In the lab, unstrained Te (P3121) shows a highest zone-centre phonon of 141.2 cm⁻¹ (powder, Raman). Within PBEsol+D3(BJ), Te (tellurium) (P3_121) (uniaxial strain ε = +1% along [0001]) (remark: doubtful: it relaxed to a cell whose proportions differ from the given one's by over 8%; without LO-TO splitting) is found to have a highest zone-center phonon of 122 cm-1. AuNO2F6 (P2/m) was studied in r²SCAN+D3(BJ) (remark: without LO-TO splitting), where its highest zone-center phonon equals 2444 cm-1. Within MACE-MPA-0 (machine-learned potential), Ba2HfOS3 (Immm) (remark: without LO-TO splitting) is found to have a highest zone-center phonon of 280 cm-1. Hf2Nb4CN5 (P3m1) was studied in PET-MAD-S 1.6 (machine-learned potential) (remark: without LO-TO splitting), where its highest zone-center phonon equals 623 cm-1. Sc2SnTe (R3m) was studied in GGA-PBEsol (remark: without LO-TO splitting), where its highest zone-center phonon equals 221 cm-1. TaNb2AsSb2 (Imm2) was studied in r2SCAN meta-GGA (remark: without LO-TO splitting), where its highest zone-center phonon equals 246 cm-1. C15 TaV2 was studied in PET-MAD-S 1.6 (machine-learned potential) (remark: without LO-TO splitting), where its highest zone-center phonon equals 322 cm-1. Within GGA-PBEsol, AgHg2GaTe4 (I-42m) ((001) in-plane biaxial strain of +2.4%, no out-of-plane cell relaxation) (remark: without LO-TO splitting) is found to have a highest zone-center phonon of 178 cm-1. AuCu4Ag (F-43m) (keeping the AuCu4In lattice) was studied in GGA-PBEsol (remark: without LO-TO splitting), where its highest zone-center phonon equals 314 cm-1. Within DFT-LDA, ordered Sn1.5Si1.5Pb (Amm2) (at p = 1 GPa) (remark: without LO-TO splitting) is found to have a highest zone-center phonon of 408 cm-1. Within r²SCAN+D3(BJ)-ATM, ordered Sn0.75Ge0.25O2 (P-4m2) ((110) in-plane biaxial strain of +2%, no out-of-plane cell relaxation) (remark: without LO-TO splitting) is found to have a highest zone-center phonon of 754 cm-1. ordered In0.5Al0.5As0.25Sb0.75 (P-4m2) was studied in GAM (remark: without LO-TO splitting), where its highest zone-center phonon equals 307 cm-1. Within DFT-LDA, BiSeCl (bismuth selenochloride) (P3m1) (remark: without LO-TO splitting) is found to have a highest zone-center phonon of 193 cm-1. Within HSE06 hybrid DFT, BaPt2BAs (I4mm) (remark: without LO-TO splitting) is found to have a highest zone-center phonon of 398 cm-1. Within GGA-PBEsol, In3Ga2AsBi4 (R3m) (remark: without LO-TO splitting) is found to have a highest zone-center phonon of 225 cm-1. AlB2P3 (P3m1) (uniaxial strain ε = +0.75% along [0001]) was studied in r2SCAN meta-GGA (remark: without LO-TO splitting), where its highest zone-center phonon equals 752 cm-1.